First-principles data

| Compound | Space group | Case | experiment | Functional | Result |
|---|---|---|---|---|---|
| ordered Cd₀.₅Zn₀.₅GeAs₂ | I-4 | - | - | r2SCAN | lattice constant a 5.819 Å; lattice constant c 11.29 Å; density 5.412 g/cm³; mean distance to the nearest neighbour 2.468 Å |
| ordered GeS₀.₂₅Se₀.₂₅Te₀.₅ | R3m | under 3 GPa | - | r2SCAN | lattice constant a 3.983 Å; lattice constant c 40.52 Å; density 5.877 g/cm³; mean distance to the nearest neighbour 2.688 Å; shortest distance from Ge to its first shell of neighbours 2.572 Å; longest distance from Ge to its first shell of neighbours 3.122 Å |
| Ga2AlInAs3Sb | Cm | -1% biaxial strain in the (100) plane | - | r2SCAN | lattice constant a 8.331 Å; lattice constant b 8.261 Å; lattice constant c 7.126 Å; density 5.167 g/cm³; mean distance to the nearest neighbour 2.490 Å; shortest distance from Al to its first shell of neighbours 2.440 Å |
| CdI2-type silicon disulfide | - | under 4.5 GPa | SiS2 (orthorhombic, Ibam) at ambient pressure: density 2.02 g/cm³ | r2SCAN+D3(BJ) | lattice constant a 3.234 Å; lattice constant c 5.457 Å; density 3.099 g/cm³; mean distance to the nearest neighbour 2.279 Å; shortest distance from Si to its first shell of neighbours 2.279 Å; longest distance from Si to its first shell of neighbours 2.279 Å |
| AlNbPd₂ | P4/mmm | under 2 GPa | - | r2SCAN | lattice constant a 2.853 Å; lattice constant c 7.335 Å; density 9.254 g/cm³; mean distance to the nearest neighbour 2.645 Å; shortest distance from Al to its first shell of neighbours 2.576 Å; longest distance from Al to its first shell of neighbours 2.853 Å |
| CaCs₂I₄ | I4/mmm | (001) biaxial strain, ε = +1.6% | - | r2SCAN | lattice constant a 6.228 Å; lattice constant c 19.15 Å; density 3.638 g/cm³; mean distance to the nearest neighbour 3.312 Å; shortest distance from Ca to its first shell of neighbours 3.106 Å; longest distance from Ca to its first shell of neighbours 3.114 Å |
| AuNa₃O | Pm-3m | - | - | r2SCAN | lattice constant a 4.534 Å; density 5.022 g/cm³; mean distance to the nearest neighbour 2.455 Å; shortest distance from O to its first shell of neighbours 2.267 Å; longest distance from O to its first shell of neighbours 2.267 Å |
| AlLa₃O | Pm-3m | - | a = 5.032 Å (X-ray powder diffraction) | r2SCAN | lattice constant a 5.032 Å; density 5.990 g/cm³; mean distance to the nearest neighbour 2.725 Å; mean distance from O to its 6 nearest neighbours 2.516 Å |